{"formula": "Y2SiI2", "sg": "P-3m1", "xc": "r2SCAN+rVV10", "volume [Å³/atom]": 32.4}
{"formula": "FeCs2Cl4", "sg": "#139", "xc": "r2SCAN+U+rVV10", "volume [Å³/atom]": 30.6}
{"formula": "RhFeBa2O6", "sg": "#166", "xc": "r2SCAN+U", "volume [Å³/atom]": 13.5}
{"formula": "SnIr", "sg": "#198", "xc": "PBE", "volume [Å³/atom]": 17.9, "observed": "SnIr (P63/mmc): volume 19.05 Å³/atom (diffraction)"}
{"formula": "HgPd2Sb2", "sg": "#156", "case": "no spin", "xc": "r2SCAN+rVV10", "volume [Å³/atom]": 21.4}
{"formula": "NaBrF2", "sg": "#166", "xc": "r2SCAN+rVV10", "volume [Å³/atom]": 17.6}
{"formula": "cubic strontium tin oxide", "sg": "#221", "xc": "HSE06", "volume [Å³/atom]": 13.3, "observed": "SrSnO3 (Pnma): volume 13.07 Å³/atom (diffraction)"}
{"formula": "CdPbOCl2", "sg": "#11", "xc": "r²SCAN", "volume [Å³/atom]": 24.7}
{"formula": "VNbCs2Br6", "sg": "#164", "xc": "r2SCAN+rVV10", "volume [Å³/atom]": 32.1}
{"formula": "SnPt2Lu2", "sg": "#136", "xc": "r²SCAN", "volume [Å³/atom]": 20.8}
{"formula": "Cu4NaS3", "sg": "#166", "xc": "r²SCAN", "volume [Å³/atom]": 16.0}
{"formula": "BiSmPo", "sg": "#129", "xc": "r2SCAN+rVV10", "volume [Å³/atom]": 31.7}
{"formula": "SrGeN2", "sg": "#15", "xc": "r²SCAN", "volume [Å³/atom]": 16.2}
{"formula": "CoPaSbAs", "sg": "#129", "xc": "PBE", "volume [Å³/atom]": 19.9}
{"formula": "Fe3Li5O8", "sg": "#10", "xc": "PBE+U", "volume [Å³/atom]": 9.0}
{"formula": "FeSr4O5", "sg": "#71", "xc": "r2SCAN+rVV10", "volume [Å³/atom]": 15.7}